DFT results

1. NaCrSi2O6 in C2/c: r2SCAN+D3 volume per atom 10 Å^3/atom; vs observed: volume = 10.50 Å³/atom (297 K, diffraction)
2. hexagonal copper monosulfide: HSE06+D3 volume per atom 16 Å^3/atom; vs observed: volume = 16.96 Å³/atom (295 K, diffraction)
3. zircon-type yttrium chromate(V): r2SCANh volume per atom 13 Å^3/atom; vs observed: volume = 13.17 Å³/atom (diffraction)
4. CsYZnSe3 in Cmcm: r2SCAN0 volume per atom 30 Å^3/atom; vs observed: volume = 29.82 Å³/atom (153 K, diffraction)
5. spinel tin nitride in Fd-3m: vdW-DF3-opt2 volume per atom 13 Å^3/atom
6. beta-selenium tetrachloride: revTPSS (remark: it relaxed far from the starting structure) volume per atom 42 Å^3/atom; vs observed: volume = 27.18 Å³/atom (diffraction)
7. rhombohedral Bi in R-3m: BLYP volume per atom 43 Å^3/atom; vs observed: volume = 35.39 Å³/atom (diffraction)
8. cubic Laves phase ytterbium dialuminide: HSEsol volume per atom 21 Å^3/atom
9. AuCd-type MoPt: r2SCAN+D4 volume per atom 15 Å^3/atom
10. chalcopyrite CuGaSe2 in I-42d: RPBE volume per atom 24 Å^3/atom; vs observed: volume = 21.76 Å³/atom (293 K, diffraction)
11. Co2Al5 in P63/mmc: r2SCAN+D3 volume per atom 13 Å^3/atom; vs observed: volume = 13.67 Å³/atom (diffraction)
12. nantokite (copper(I) chloride): BLYP volume per atom 22 Å^3/atom; vs observed: volume = 19.90 Å³/atom (diffraction)
13. Cs2ZnSn3Se8 in P212121: PBE+D3 volume per atom 32 Å^3/atom; vs observed: volume = 32.44 Å³/atom (293 K, diffraction)
14. γ′-Ni3Al in Pm-3m: optB88-vdW volume per atom 11 Å^3/atom
15. spodumene (LiAlSi2O6): BLYP volume per atom 10 Å^3/atom; vs observed: volume = 9.76 Å³/atom (298 K, diffraction)
16. chalcopyrite AGSe: RPBE volume per atom 27 Å^3/atom; vs observed: volume = 24.26 Å³/atom (diffraction)